r²SCAN gives CoN in F-43m, No. 216 a unit-cell edge length a of 4.220 angstrom, a volumetric mass density of 6.448 g/cm3 and a mean nearest-neighbour distance of 1.827 angstrom. Experiment gives it a = 4.28 Å (powder, X-ray diffraction).
rVV10 gives NpO2F2 in R-3m, No. 166 a unit-cell edge length a of 4.235 angstrom, a unit-cell parameter c of 14.88 angstrom, a volumetric mass density of 6.620 g/cm3, a mean nearest-neighbour distance of 2.043 angstrom, a distance from oxygen to the closest atom in its first coordination shell of 1.774 angstrom and a maximum first-shell bond length around oxygen of 1.774 angstrom. In the lab, it shows a = 4.17, c = 15.77 Å (hexagonal) and a density of 6.4 g/cm³ (hexagonal).